Computed values

1. Hg2Cd2S3Te in Cm: DFT (PBEsol) cell volume per atom 27 Å³ per atom
2. Ca3PbSe4 in P4/mmm: r2SCAN meta-GGA calculated minimum direct band gap 1.431 eV
3. BaAl2Mn2O8 in P-3: HSE06 hybrid DFT maximum spin magnetic moment on a single atom 2.736 Bohr magnetons
4. Ru7Pb3 in C2/m: PET-OMAD-S (machine-learned potential) (remark: without LO-TO splitting) highest phonon wavenumber at q = 0 (without LO–TO splitting) 217 1/cm
5. Na2LiCoH6 in P-3m1: r2SCAN meta-GGA average electron effective mass 0.71 m_e
6. CuAuIn3 in P2/m, on the lattice of PdAuIn3: r2SCAN meta-GGA mean nearest-neighbour distance 2.750 angstrom, average distance from the Cu site to its 11 nearest neighbors 2.942 angstrom
7. TaPd2Au in R-3m: DFT (PBEsol) frequency of the lowest Γ-point optical mode (negative values denote imaginary frequencies) 52.81 1/cm
8. C18H10Cl2O2S2 in P-1, at 1.5 GPa: GW (G0W0 from HSE06) calculated minimum direct band gap 3.020 eV; vs lab value: C18H10Cl2O2S2 (P-1) at ambient pressure: optical gap = 2.08 eV (295 K, optical spectroscopy)
9. Ge5Si5C2 in Cm, +2.4% uniaxial strain along [010]: BLYP electronic DOS in a window of about ±0.4 eV centered on the Fermi energy 0.108 states/eV per atom
10. Ca3In2O6 in I4/mmm, at 3 GPa: PET-MAD-S 1.6 (machine-learned potential) cell volume per atom 14 Å³ per atom
11. calcium carbide in I4/mmm, at 2 GPa: DFT (PBEsol) static dielectric constant 10
12. AgRu in R-3m: AM05 cell volume per atom 15 Å³ per atom